First-principles data

crystal  symmetry  case  functional  remark  result  measured
Sc2Te2Se  Cc  +4.5% shear strain between [010] and [001]  GW (G0W0@HSE06)  -  computed band gap 1.53 eV  -
Ba3Sc4O9  R-3  -  DFT-r2SCAN  -  hole mass (harmonic mean over directions) 1.384 m_e  -
Ta2WMoC4  Amm2  -  PET-OMat-S (machine-learned potential)  -  shear modulus (Hill average) 186.9 GPa; Young's modulus (Hill average) 468.2 GPa; Poisson's ratio (Hill average) 0.252; longitudinal speed of sound in a polycrystal 6.585 km/s; transverse speed of sound in a polycrystal 3.790 km/s; elastic Debye temperature 563.4 K  -
antiperovskite Mn3ZnN  Pm-3m  -  DFT-HSE06  -  volume 13.3 Å³ per atom  volume = 11.88 Å³/atom (diffraction)
CaLiBi  I4/mmm  -  DFT-HSE06  -  density of states within about 0.2 eV of the Fermi level 0.176 states/eV per atom; shear modulus (Hill average) 16.78 GPa; Young's modulus (Hill average) 42.97 GPa; elastic constant C11 57.85 GPa; elastic constant C12 31.74 GPa; elastic constant C13 9.66 GPa  -
CuAu-ordered GaAlN2  P-4m2  at 3 GPa  PET-OMat-S (machine-learned potential)  -  mean lattice thermal conductivity at 300 K 138.9 W/(m K); lattice thermal conductivity across the c axis at 300 K 154.7 W/(m K); lattice thermal conductivity along the c axis at 300 K 107.3 W/(m K); mean lattice thermal conductivity at 300 K with a single isotope of each element 149.2 W/(m K)  -
Cu2HgTiSSe3  Cm  +4.5% shear strain between [001] and [010]  DFT-r2SCAN  -  mean distance to the nearest neighbour 2.369 Å; shortest distance from S to its first shell of neighbours 2.259 Å; longest distance from S to its first shell of neighbours 2.607 Å  -
V3Cr  Fm-3m  -  WC  doubtful: it includes the strain energy of another functional's geometry  energy of mixing from V and Cr in the Im-3m structure -31.64 meV/atom  -
Zr2Nb  I4/mmm  on the lattice of Ta2Nb  HSE03+SOC  -  computed band gap 0.00 eV  -
Rb5HBr3F  Cm  -  DFT-r2SCAN  -  mean distance from the Rb site to its first shell of neighbours 3.215 Å  -
Mg4Mn4Si3Ge  I4mm  +0.5% uniaxial strain along [110]  DFT-r2SCAN  not the ground state; doubtful: the cells may be in different spin or electronic states, so their differences needn't come from the stated change  mean transverse strain 1.197 %  -
Na2In3Br2Cl3  Cm  -  DFT-r2SCAN  -  volume 29.7 Å³ per atom  -
K2YBiS4  P2/m  -  DFT-r2SCAN  -  lowest optical phonon at the zone centre (negative if imaginary) 54.43 cm⁻¹  -
K2Li2HfSe4  C2/m  -  DFT-HSE06  -  computed smallest direct gap 1.901 eV  -
CsCdTlCl6  P312  +1.5% biaxial strain in the (0001) plane, other dimensions held  DFT-PBEsol  -  lowest optical phonon at the zone centre (negative if imaginary) 40.11 cm⁻¹; mean electronic relative permittivity 2.946; long-wavelength refractive index (mean over directions) 1.716  -
Sn3GeS6Se2  P3m1  -  r²SCAN+rVV10  -  density 4.659 g/cm³; mean distance to the nearest neighbour 2.563 Å; lattice constant a 3.644 Å; lattice constant c 24.15 Å; mean distance from the Ge site to its 6 nearest neighbours 2.528 Å  -
NaLiRaSnSe4  I-4  +2.4% uniaxial strain along [001]  DFT-PBEsol  without LO-TO splitting  highest zone-center phonon 340 cm⁻¹  -
Hf2ZrRh  P4/mmm  -0.8% uniaxial strain along [110]  DFT-HSE06  -  volume 19.8 Å³ per atom  -
HfAg2In  Fm-3m  -  PET-OMAD-S (machine-learned potential)  -  volume 18.6 Å³ per atom  -
ScRh2CuB  P4/mmm  -  DFT (LDA)  -  formation energy -0.55 eV per atom  -
Ti4SnN2O  P-6m2  -  OFR2  -  volume 11.9 Å³ per atom  -
TaMo3  Immm  -  DFT (LDA)  -  density of states within about 0.4 eV of the Fermi level 0.517 states/eV per atom  -
AcCuSO6  P312  -  DFT-r2SCAN  without LO-TO splitting  highest zone-center phonon 768 cm⁻¹  -
LaNiSb2  P4/nmm  +1% biaxial strain in the (110) plane, other dimensions held  DFT-r2SCAN  -  density of states within about 0.2 eV of the Fermi level 0.628 states/eV per atom; energy relative to the unstrained cell 2.403 meV/atom; mean in-plane stress, positive in tension 1.532 GPa  -